First-principles data

PET-MAD-S 1.6 (machine-learned potential) run on Au1 In3 Sn1 (Cm), -2.4% equibiaxial strain in (001) finished: volume per atom = 24 Å³/atom
DFT-PBEsol run on Co4 Ni1 Rh1 (P3m1), at p = 6 GPa finished: ΔV/V = -2.357 %
r2SCAN+rVV10 run on galena (PbS) (Fm-3m) finished: volume per atom = 26 Å³/atom [experiment: volume = 25.98 Å³/atom (200 K, diffraction)]
DFT (LDA) run on β-SnSe, +2% biaxial strain parallel to (010), zero out-of-plane strain finished: wavenumber of the lowest-lying optical phonon at the Brillouin zone centre (negative if imaginary) = -51.56 cm-1
DFT-r2SCAN run on ordered Hf0.75Zr0.25O2 (P1), -0.75% equibiaxial strain in (001) finished: a-axis lattice constant = 4.987 Å, b = 5.016 Å, lattice parameter c = 5.265 Å, crystallographic density Dx = 9.516 g cm⁻³, average nearest-neighbor distance ⟨dNN⟩ = 2.050 Å, d_min(Hf–first shell) = 2.014 Å
GLLB-SC run on S2 Sn1, sheet finished: calculated bandgap = 2.8 eV
PBE0@PBE run on Li2 Nb1 O6 Ta1 (Amm2), at p = 10 GPa finished: calculated bandgap = 6.0 eV
DFT-PBE run on YScIn2N4 (Fmmm) finished: longest center-to-vertex distance in the N coordination polyhedron = 2.489 Å
DFT-PBEsol run on Ag3 Sn1 (Pm-3m), in the unit cell of Pt3Sn finished: density of electronic states g(E) within roughly 0.2 eV on either side of the Fermi level = 0.262 states/eV per atom, mean magnitude of the group velocity on the Fermi surface = 12.41 10⁵ m/s
PW91 run on O6 Pb1 Sn2 Sr1 (Fm-3m) finished: modulus of rigidity (Hill average) = 86.18 GPa, VRH-averaged elastic modulus E = 217.2 GPa, elastic modulus C11 = 279.8 GPa, elastic modulus C12 = 86.13 GPa, elastic modulus C44 = 79.73 GPa
PBE+U run on Cr1 Cu3 F6 (I4/mmm) finished: net magnetization = 0.0 μB/atom
GFN1-xTB (tight binding) run on Co4 Ru1 Si10 (Immm) finished: volume per atom = 14 Å³/atom
DFT (LDA) run on rock-salt AgCl (Fm-3m) finished: volume per atom = 19 Å³/atom [experiment: volume = 21.33 Å³/atom (diffraction)]
PET-OMat-S (machine-learned potential) run on Sb2SeTe2, sheet, +0.75% biaxial strain in its plane finished: energy difference ΔE with respect to the unstrained lattice = 0.766 meV/atom, mean in-plane stress (σxx + σyy)/2 (negative in compression) = 0.509 N/m
DFT-r2SCAN run on Co1 Mn2 Pd1 (P4/mmm) (remark: doubtful) finished: spin polarisation in the vicinity of the Fermi level = -27.02 %
DFT (LDA) run on Mg2 N4 Si1 Sn1 (I-4), under uniaxial strain of -0.8% in the [001] direction finished: directionally averaged hole effective mass (harmonic mean) = 1.051 m_0, energy difference ΔE with respect to the unstrained lattice = 0.233 meV/atom, uniaxial stress (+ tensile, − compressive) = -0.734 GPa